Computed values

fcc copper by DFT-r2SCAN -> N(E) within ~0.4 eV of EF 0.311 states/eV per atom
rhombohedral NiFe [R3̄m] by DFT (LDA) -> N(E) within ~0.2 eV of EF 0.962 states/eV per atom, ⟨vF⟩ 3.391 10⁵ m/s, spin polarization ratio near the Fermi energy -38.18 %, maximum local spin moment 2.369 Bohr magnetons [expt.: Fe0.5Ni0.5 (alloy, Fm-3m): ordered moment = 2.6 μB (for Fe, neutron diffraction and magnetometry)]
orthorhombic Hf₅CN₄ [Immm], Cl(N) defect (site 2 of 2), 25% Cl-doped by DFT-PBEsol -> N(E) within ~0.4 eV of EF 0.412 states/eV per atom
orthorhombic CoMnP [Pnma] by DFT-PBE -> E_form -0.66 eV atom⁻¹
NaCl-type lutetium monobismuthide(001) slab, 6.1 Å thick layer by DFT-r2SCAN -> electron work function 4.18 eV
face-centered cubic titanium(001) slab, 10.1 Å thick layer by revPBE -> electron work function 3.82 eV [expt.: Ti (P63/mmc): work function = 4.33 eV (approximate)]
rhombohedral Si₂CGe [R3m] by DFT-r2SCAN -> cell volume per atom 15.9 Å3/atom
MgCdAl3InS8 [R3m] by DFT-r2SCAN -> hole effective mass (harmonic mean over directions) 1.272 m_e, energy relative to the composition-weighted average of MgCdIn₄S₈ and MgCdAl₄S₈ in their F4̄3m forms 13.47 meV per atom
hexagonal SnGe(112̄0) slab [P6₃/mmc], 9.7 Å thick layer by DFT-PBE -> electron work function 4.45 eV
orthorhombic AlSb (aluminium antimonide) [Cmc2₁], neutral Alᵢ defect, biaxially strained by -1% in the (101̄0) plane, supercell of 32 atoms, antimony-rich by PET-OMat-S+D3(BJ) (machine-learned potential) -> formation energy 1.85 eV
C (carbon), F(C) defect in a sheet, 1 out of 32 by PW91 -> electron work function 4.81 eV
hexagonal WSi2 [P6222], (0001) surface, 11.0 Å film by RPBE -> calculated VBM–CBM gap 0.00 eV [expt.: WSi2 (hexagonal, P6222): band gap = 0.4 eV (film, thermal gap from intrinsic region above 800 K, metastable phase, sheet resistivity vs temperature)]
diamond-cubic germanium [Fd3̄m] by GFN1-xTB (tight binding) -> largest normal-mode wavenumber at the simulation cell's Brillouin-zone center 208.4 cm-1
LiMg2Sn [Cm], (010) surface, 5.0 Å film by DFT-PBE -> N(E) within ~0.2 eV of EF 0.492 states/eV per atom
CsCl-type rubidium bromide(110) slab, 17.3 Å thick layer by DFT-PBEsol -> ⟨dNN⟩ 3.499 angstrom, slab thickness between the outermost nuclei 14.38 angstrom, minimum interatomic distance 3.467 angstrom
TiGeSi [F222], Al substituting for Si, 1 in 12 by DFT-PBEsol -> N(E) within ~0.4 eV of EF 0.390 states/eV per atom
tetragonal EuLuHgCd [I4̄m2] by DFT-PBE -> calculated VBM–CBM gap 0.00 eV
trigonal CoNiAsSb [P3m1] by SevenNet-l3i5 (machine-learned potential) -> polycrystalline shear modulus in the Voigt-Reuss-Hill approximation 32.58 GPa, Hill-averaged Young's modulus 90.06 GPa, c11 160.5 GPa, c12 108.4 GPa, c13 102.6 GPa, c33 203.7 GPa
orthorhombic LaAu [Cmcm] by DFT-r2SCAN -> cell volume per atom 27.7 Å3/atom
BaCaF4 [R-3m], (11-20) surface, 10.3 Å film by PW91 (remark: doubtful: it includes the strain energy of another functional's geometry) -> surface energy γ 0.32 J m⁻²
tetragonal GaPO₄ (gallium(III) phosphate) [I4̄] by HSE06@PBE -> calculated VBM–CBM gap 6.75 eV [expt.: GaPO4 (P3121): band gap = 7.1 eV]
rhombohedral MnCoS₂ [R3̄m] by DFT-PBEsol -> cell volume per atom 13.6 Å3/atom
rhombohedral Sc₂InGaO₆ [R3] by DFT-r2SCAN -> calculated maximum bandgap in the neighbourhood of the Fermi energy 4.444 eV, calculated gap between the highest occupied and lowest unoccupied levels 4.444 eV
orthorhombic WAlSb [Fmm2] by DFT-PBE -> mass density 10.57 g cm⁻³, ⟨dNN⟩ 2.793 angstrom, mean nearest-neighbour (NN) distance of antimony for a coordination number of 10 2.864 angstrom